First-principles data

DFT-r2SCAN run on orthorhombic BaSr3Pt5 intermetallic [Pbcm] finished: formation energy from the elements = -0.91 eV/atom
PBEsol+DMFT at 600 K with a fixed double counting, paramagnetic run on tetragonal magnesium chromium silicide MgCr2Si2 [I4/mmm], double counting: fixed, bands: pbesol, kelvin: 600 finished: DMFT spectral gap in the paramagnetic state = 0.0 eV, DMFT mass enhancement = 3.53, DMFT Sommerfeld coefficient Cel/T per formula unit = 68.1 mJ/(mol K²), local magnetic moment at long times in dynamical mean-field theory = 1.74 Bohr magnetons, instantaneous local moment (DFT+DMFT) = 2.63 Bohr magnetons
DFT-r2SCAN run on trigonal barium calcium oxide Ba2Ca3O5 [P3] finished: formation energy from the elements = -2.96 eV/atom
r2SCAN+rVV10 run on hexagonal lithium strontium lanthanum arsenide LiSrLaAs2 [P63mc] finished: incompressibility = 53 GPa
r2SCAN+rVV10 run on orthorhombic In2GeS5 [Imm2] finished: cell volume per atom = 22.5 A^3/atom
DFT-r2SCAN run on Fe9Sn [C2/m] finished: net magnetization = 2.34 μB/atom
r2SCAN+U run on rhombohedral magnesium zinc iron oxide MgZnFe4O8 [R3m] finished: incompressibility = 183 GPa
r2SCAN+rVV10 run on trigonal Al4Ge3SiSe4 [P3m1] finished: net magnetization = 0.00 μB/atom
DFT-HSE06 run on orthorhombic tungsten(IV) oxide (WO2) [Pbcn] finished: crystal density = 11.05 g/cm^3, E_compound − E_competing phases = 64 meV atom⁻¹; vs experiment: WO2 (P21/c): density = 11 g/cm³
DFT-r2SCAN run on monoclinic bismuth trioxide (Bi2O3) [C2/c] finished: shear modulus G = 23 GPa, E = 61 GPa; vs experiment: Bi2O3 (β (tetragonal)): Young's modulus = 90 GPa (490 nm film on fused quartz, (021) oriented, nanoindentation)
DFT-r2SCAN run on tetragonal SnSr3OSe4 [I4cm], spin-paired calculation finished: computed Eg (direct) = 1.90 eV
r2SCAN+rVV10 run on PtO(SeO4) [I-4] finished: crystal density = 7.44 g/cm^3, E_compound − E_competing phases = 278 meV atom⁻¹, cohesive energy Ec = 3.66 eV/atom, total DOS at the Fermi energy = 0.29 per eV per atom
r2SCAN+rVV10 run on rhombohedral holmium oxide fluoride (HoOF) [R-3m] (remark: 4f moments left out) finished: net magnetization = 0.00 μB/atom
r2SCAN+rVV10 run on Au2ZrOSe4 [P21/m] finished: net magnetization = 0.00 μB/atom
r2SCAN+U run on monoclinic zirconium titanium oxide ZrTi2O5 [C2/m] finished: computed Eg (direct) = 1.69 eV
r2SCAN+U run on Cu2V2O7 [Fdd2] finished: largest altermagnetic band splitting = 0.12 eV, average altermagnetic spin splitting = 0.018 eV, energy of the lowest non-altermagnetic order relative to the lowest altermagnetic order = 2.2 meV per magnetic atom
DFT-r2SCAN run on orthorhombic calcium lanthanum oxide Ca2La2O5 [Cmcm] finished: formation energy from the elements = -3.39 eV/atom
DFT-r2SCAN run on spinel ZnCr2S4 [Fd-3m], (100) surface (remark: may be polar) finished: E_surf = 0.98 J m-2
r2SCAN+rVV10 run on orthorhombic tin molybdenum oxide Sn2MoO7 [Ibam] finished: crystal density = 5.14 g/cm^3, E_compound − E_competing phases = 149 meV atom⁻¹, cohesive energy Ec = 5.15 eV/atom
DFT-r2SCAN run on trigonal barium samarium magnesium nitride Ba2SmMgN3 [P3m1] (remark: 4f moments left out; the magnetic order is undecided) finished: highest magnetic moment on any atom = 0.14 Bohr magnetons, magnetisation μ0M = 0.01 T, magnitude of the spin polarisation of the Fermi-level density of states = 8 %
DFT-r2SCAN run on FeOs [P4/nmm] finished: highest magnetic moment on any atom = 2.93 Bohr magnetons, magnetisation μ0M = 1.43 T, magnitude of the spin polarisation of the Fermi-level density of states = 14 %, ferromagnetic stabilization energy relative to the lowest competing magnetic order = 20 meV per magnetic atom
DFT-r2SCAN run on monoclinic magnesium scandium sulfide (MgSc2S4) [P2/m] finished: computed Eg (direct) = 1.41 eV; vs experiment: MgSc2S4 (Fd-3m): band gap = 3.0 eV (powder, 300 K, optical)
r2SCAN+rVV10 run on hexagonal indium monobismuthide (InBi) [P63mc] finished: net magnetization = 0.00 μB/atom
DFT-r2SCAN run on NaRu3O8 [P-3m1] finished: cell volume per atom = 12.5 A^3/atom
DFT-r2SCAN run on hexagonal barium molybdenum nitride Ba2MoN2 [P63/m] (remark: the magnetic order is undecided) finished: net magnetization = 0.04 μB/atom
r2SCAN+U run on rhombohedral manganese ruthenium oxide MnRuO3 [R-3] finished: net magnetization = 0.60 μB/atom
DFT-r2SCAN run on CuWO3 [C2/m] finished: formation energy from the elements = -1.61 eV/atom
r2SCAN+rVV10 run on triclinic lanthanum palladium sulfide La2PdS5 [P-1] finished: crystal density = 4.85 g/cm^3, E_compound − E_competing phases = 170 meV atom⁻¹, cohesive energy Ec = 5.12 eV/atom
DFT-r2SCAN run on tetragonal VCo4 intermetallic [I4/m], (231)-oriented surface finished: E_surf = 2.67 J m-2
PBEsol+DMFT at 600 K with a fixed double counting, paramagnetic run on monoclinic rubidium titanium telluride RbTiTe2 [C2/m] finished: DMFT spectral gap in the paramagnetic state = 0.0 eV, maximum DMFT instantaneous local moment √⟨m_z²⟩ = 1.69 Bohr magnetons, DMFT long-time local moment along one axis in the paramagnetic state, maximum over sites = 0.80 Bohr magnetons
DFT-r2SCAN run on hexagonal ZrNbMn3Al intermetallic [P63mc] finished: formation energy from the elements = -0.23 eV/atom
r2SCAN+U+rVV10 run on ZrF4 [P21/c], no spin finished: computed Eg (direct) = 6.30 eV